DFT results

When AlO (Immm) is calculated with PET-OMat-S (machine-learned potential), the lattice thermal conductivity at 300 K, averaged over x, y and z is 31.89 W m-1 K-1 and the isotopically pure lattice thermal conductivity κ_pure at 300 K, averaged over x, y and z is 31.91 W m-1 K-1.
When r-BN (R3m) (at 3 GPa) is calculated with rev-vdW-DF2 (remark: doubtful: two programs disagree under rev-vdW-DF2), the lattice thermal conductivity at 300 K, averaged over x, y and z is 300.1 W m-1 K-1, the κL perpendicular to c at 300 K is 440.8 W m-1 K-1 and the isotopically pure lattice thermal conductivity κ_pure at 300 K, averaged over x, y and z is 353.1 W m-1 K-1. When BN (cubic, F-43m) at ambient pressure is measured, the thermal conductivity is 6 W/(cm K) (polycrystal). When BN (hexagonal, P63/mmc) at ambient pressure is measured, the thermal conductivity is 400 W/(m K) (in the basal plane).
We ran PBEsol on YIn2Sc2N5 (R3m) (remark: doubtful) and found that its lattice thermal conductivity at 300 K, averaged over x, y and z is 8.300 W m-1 K-1, its lattice thermal conductivity κL along c at 300 K is 5.843 W m-1 K-1 and its isotopically pure lattice thermal conductivity κ_pure at 300 K, averaged over x, y and z is 8.306 W m-1 K-1.
We ran PET-OMAD-S (machine-learned potential) on AlGa7N8 (R3m) and found that its lattice thermal conductivity at 300 K, averaged over x, y and z is 109.8 W m-1 K-1, its κL perpendicular to c at 300 K is 125.1 W m-1 K-1, its lattice thermal conductivity κL along c at 300 K is 79.29 W m-1 K-1 and its isotopically pure lattice thermal conductivity κ_pure at 300 K, averaged over x, y and z is 126.8 W m-1 K-1.
When CdCN2 (R-3m) (+1.5% biaxial strain in the (11-20) plane) is calculated with PET-OMat-S (machine-learned potential), the lattice thermal conductivity at 300 K, averaged over x, y and z is 3.388 W m-1 K-1, the κL perpendicular to c at 300 K is 2.962 W m-1 K-1, the lattice thermal conductivity κL along c at 300 K is 4.238 W m-1 K-1 and the isotopically pure lattice thermal conductivity κ_pure at 300 K, averaged over x, y and z is 3.405 W m-1 K-1.
When ZnHgBeS3 (Imm2) is calculated with PET-OMAD-S (machine-learned potential), the lattice thermal conductivity at 300 K, averaged over x, y and z is 4.066 W m-1 K-1 and the isotopically pure lattice thermal conductivity κ_pure at 300 K, averaged over x, y and z is 4.174 W m-1 K-1.
When orthorhombic Ga2Se3 is calculated with PET-MAD-S 1.6 (machine-learned potential), the lattice thermal conductivity at 300 K, averaged over x, y and z is 7.717 W m-1 K-1 and the isotopically pure lattice thermal conductivity κ_pure at 300 K, averaged over x, y and z is 7.980 W m-1 K-1. Measurements on Ga2Se3 (phase not stated) find a thermal conductivity of 0.5 W/(m K) (298 K).
We ran r2SCAN on Hg3MgS4 (I-42m) (remark: doubtful) and found that its lattice thermal conductivity at 300 K, averaged over x, y and z is 0.730 W m-1 K-1, its κL perpendicular to c at 300 K is 0.749 W m-1 K-1, its lattice thermal conductivity κL along c at 300 K is 0.691 W m-1 K-1 and its isotopically pure lattice thermal conductivity κ_pure at 300 K, averaged over x, y and z is 0.733 W m-1 K-1.
When BC8 Si is calculated with PET-OMat-S (machine-learned potential) (remark: metallic, and in good metals electrons carry most of the heat; the lattice part leaves out scattering by electrons, so may be too high), the lattice thermal conductivity at 300 K, averaged over x, y and z is 27.34 W m-1 K-1 and the isotopically pure lattice thermal conductivity κ_pure at 300 K, averaged over x, y and z is 28.03 W m-1 K-1. In the lab, it shows a thermal conductivity of 20 W/(m K) (polycrystal, 300 K, measured total).
We ran PET-OMat-S+D3(BJ) (machine-learned potential) on Al5AsSb4 (I-4) (at a pressure of 0.5 GPa) and found that its lattice thermal conductivity at 300 K, averaged over x, y and z is 28.41 W m-1 K-1, its κL perpendicular to c at 300 K is 28.83 W m-1 K-1, its lattice thermal conductivity κL along c at 300 K is 27.57 W m-1 K-1 and its isotopically pure lattice thermal conductivity κ_pure at 300 K, averaged over x, y and z is 28.82 W m-1 K-1.
When Al2InSc2N5 (R-3m) (at a pressure of 8 GPa) is calculated with PET-OMAD-S (machine-learned potential), the lattice thermal conductivity at 300 K, averaged over x, y and z is 16.16 W m-1 K-1, the κL perpendicular to c at 300 K is 18.51 W m-1 K-1, the lattice thermal conductivity κL along c at 300 K is 11.47 W m-1 K-1 and the isotopically pure lattice thermal conductivity κ_pure at 300 K, averaged over x, y and z is 16.18 W m-1 K-1.
When TiSi3C4 (P-4m2) (at 8 GPa) is calculated with PET-OMat-S (machine-learned potential), the lattice thermal conductivity at 300 K, averaged over x, y and z is 117.4 W m-1 K-1, the κL perpendicular to c at 300 K is 148.2 W m-1 K-1, the lattice thermal conductivity κL along c at 300 K is 55.91 W m-1 K-1 and the isotopically pure lattice thermal conductivity κ_pure at 300 K, averaged over x, y and z is 131.5 W m-1 K-1.
When CdI2-type SnSe2 (+4.5% uniaxial deformation along [11-20]) is calculated with r²SCAN+D3(BJ) (remark: doubtful), the lattice thermal conductivity at 300 K, averaged over x, y and z is 5.380 W m-1 K-1, the lattice thermal conductivity κL along c at 300 K is 1.287 W m-1 K-1 and the isotopically pure lattice thermal conductivity κ_pure at 300 K, averaged over x, y and z is 5.460 W m-1 K-1. In experiments on unstrained SnSe2 (P-3m1), the thermal conductivity is 6.9 W/(m K) (single crystal, in the basal plane, 300 K, laser flash) and the thermal conductivity is 0.9 W/(m K) (single crystal, along c, 300 K, laser flash).
When ZnMg5O6 (P4/mmm) is calculated with PET-MAD-S 1.6 (machine-learned potential), the lattice thermal conductivity at 300 K, averaged over x, y and z is 20.24 W m-1 K-1, the κL perpendicular to c at 300 K is 22.75 W m-1 K-1, the lattice thermal conductivity κL along c at 300 K is 15.23 W m-1 K-1 and the isotopically pure lattice thermal conductivity κ_pure at 300 K, averaged over x, y and z is 21.39 W m-1 K-1.
When ZrSnS4 (P3m1) (2 + 2 superlattice) is calculated with rev-vdW-DF2 (remark: doubtful: the k-mesh, or the interpolation on it, may be too coarse), the lattice thermal conductivity at 300 K, averaged over x, y and z is 7.739 W m-1 K-1, the κL perpendicular to c at 300 K is 11.08 W m-1 K-1, the lattice thermal conductivity κL along c at 300 K is 1.060 W m-1 K-1 and the isotopically pure lattice thermal conductivity κ_pure at 300 K, averaged over x, y and z is 7.888 W m-1 K-1.
We ran PET-OMat-S (machine-learned potential) on FeSeS (Pmn21) (strained +0.75% in shear between [010] and [001]) and found that its lattice thermal conductivity at 300 K, averaged over x, y and z is 24.06 W m-1 K-1 and its isotopically pure lattice thermal conductivity κ_pure at 300 K, averaged over x, y and z is 26.69 W m-1 K-1.